crystal  space group  experiment  method  result
Mo3O5  P21/c  -  r²SCAN+U  E_compound − E_competing phases 42 meV/atom; DOS at the Fermi level 0.04 per eV per atom
La2ZnRhSe6  P-1  -  r²SCAN+rVV10  net magnetic moment μ 0.00 μB per atom
scandium aluminum chromium nitride Sc3AlCrN5  Cm  -  r2SCAN meta-GGA  maximum local magnetic moment 2.37 Bohr magnetons; energy of the lowest non-ferromagnetic order relative to the ferromagnetic state -73 meV per magnetic atom
GeBPO5  Pmmn  -  r²SCAN+rVV10  formation energy per atom -1.97 eV/atom
cadmium selenide  P42/mnm  CdSe (P63mc): volume = 28.05 Å³/atom (diffraction)  r²SCAN+rVV10  average volume per atom 29.8 A^3/atom
silver cadmium indium sulfide AgCd2InS4  Cmmm  -  r²SCAN+rVV10  net magnetic moment μ 0.00 μB per atom
V-Rh compound V3Rh5  Amm2  -  r2SCAN meta-GGA  net magnetic moment μ 0.00 μB per atom
barium vanadium oxide BaV13O18  R-3  -  HSE06 hybrid DFT  maximum local magnetic moment 1.98 Bohr magnetons; volume magnetization μ0M 0.00 T
Co5AsO8  R-3m  -  r²SCAN+U  crystal density 5.65 g cm⁻³; E_compound − E_competing phases 27 meV/atom; DOS at the Fermi level 0.18 per eV per atom
La-Al compound La5Al12  C2/m  -  r2SCAN meta-GGA  average volume per atom 25.1 A^3/atom
Ta2Bi2O  P1  -  r²SCAN+rVV10  average volume per atom 23.2 A^3/atom
MoPO4·H2O  C2/c  -  r2SCAN meta-GGA  maximum local magnetic moment 1.66 Bohr magnetons; volume magnetization μ0M 0.00 T; energy of the lowest non-ferromagnetic order relative to the ferromagnetic state -5 meV per magnetic atom